Simulation summary

When PNCl2 in Ibca is calculated with r2SCAN+D4, the computed smallest direct gap is 4.39 eV.

We ran hybrid DFT (HSE06) on BaGaSiH in P3m1 and found that its computed smallest direct gap is 1.52 eV and its mass per unit volume is 4.74 g/cm³.

We ran DFT (r2SCAN) on Ba3Al2As4 in Pnma and found that its computed smallest direct gap is 1.47 eV.

We ran hybrid DFT (HSE06) on KBeB2N3 in Cmcm and found that its computed smallest direct gap is 2.91 eV, its mass per unit volume is 2.01 g/cm³ and its E_hull (compound itself excluded from the hull) is -95 meV per atom.

When CsAu2F7 in P1 is calculated with hybrid DFT (HSE06), the computed smallest direct gap is 4.01 eV.

When GaAsCl8 in F-43m is calculated with hybrid DFT (HSE06), the computed smallest direct gap is 1.97 eV.

We ran hybrid DFT (HSE06) on Hg2Sn3F14 in I4/m and found that its computed smallest direct gap is 3.27 eV.

When potassium hydrogen carbonate (KHCO3) in P1 is calculated with hybrid DFT (HSE06), the computed smallest direct gap is 7.31 eV.

When GeMoO4 in I41/a is calculated with hybrid DFT (HSE06), the computed smallest direct gap is 2.85 eV.

When cinnabar-type HgSe in P3221 is calculated with hybrid DFT (HSE06), the computed smallest direct gap is 1.49 eV. As measured, HgSe (F-43m) has a band gap of 0.0 eV (zero-gap material).

When RhAsTe in P213 is calculated with hybrid DFT (HSE06), the computed smallest direct gap is 1.38 eV.

We ran hybrid DFT (HSE06) on HgScCl4 in P-1 and found that its computed smallest direct gap is 3.75 eV.

We ran hybrid DFT (HSE06) on CsAuSe4 in C2/m and found that its computed smallest direct gap is 1.54 eV.

We ran hybrid DFT (HSE06) on KIrSe2 in R-3m and found that its computed smallest direct gap is 2.12 eV.

When NaTi2N3 in I4/mmm is calculated with hybrid DFT (HSE06), the computed smallest direct gap is 1.83 eV.

We ran hybrid DFT (HSE06) on (ClO2)PF6 in Cmm2 and found that its computed smallest direct gap is 3.81 eV.

We ran hybrid DFT (HSE06) on RbSc(SO4)2 in C2/m and found that its computed smallest direct gap is 6.55 eV.

We ran hybrid DFT (HSE06) on YAuO2 in R-3m and found that its computed smallest direct gap is 3.60 eV, its mass per unit volume is 8.02 g/cm³ and its E_hull (compound itself excluded from the hull) is 30 meV per atom.

When LiLaGeS4 in P21/m is calculated with DFT (r2SCAN), the computed smallest direct gap is 2.50 eV.

We ran hybrid DFT (HSE06) on rhombohedral silver bismuth diselenide in R-3m and found that its computed smallest direct gap is 1.39 eV.

We ran hybrid DFT (HSE06) on antifluorite dirubidium telluride and found that its computed smallest direct gap is 2.93 eV.

We ran hybrid DFT (HSE06) on Zn4AsTe2Br in I-4 and found that its computed smallest direct gap is 2.23 eV.

We ran hybrid DFT (HSE06) on TlLaO2 in R-3m and found that its computed smallest direct gap is 2.82 eV.

We ran DFT (r2SCAN) on RbAuF6 in R-3 and found that its computed smallest direct gap is 2.64 eV.

We ran hybrid DFT (HSE06) on Cs2CdO2 in I4/mmm and found that its computed smallest direct gap is 3.12 eV, its mass per unit volume is 4.71 g/cm³ and its E_hull (compound itself excluded from the hull) is 17 meV per atom.

We ran hybrid DFT (HSE06) on RbKS in Pnma and found that its computed smallest direct gap is 3.41 eV.

We ran hybrid DFT (HSE06) on Ba3SrNb2O9 in P63/m and found that its computed smallest direct gap is 5.18 eV.

When AgInP2Se6 in R3 is calculated with hybrid DFT (HSE06), the computed smallest direct gap is 1.80 eV.

We ran hybrid DFT (HSE06) on KAsS2 in C2/c and found that its computed smallest direct gap is 2.63 eV.

We ran hybrid DFT (HSE06) on TaSbO4 in Cc and found that its computed smallest direct gap is 3.89 eV. As measured, TaSbO4 (Pna21) has a band gap of 3.7 eV (powder, diffuse reflectance).

We ran hybrid DFT (HSE06) on Ga2OF2 in C2/c and found that its computed smallest direct gap is 5.63 eV.

We ran hybrid DFT (HSE06) on Pb2SnBr6 in I4/mmm and found that its computed smallest direct gap is 3.54 eV.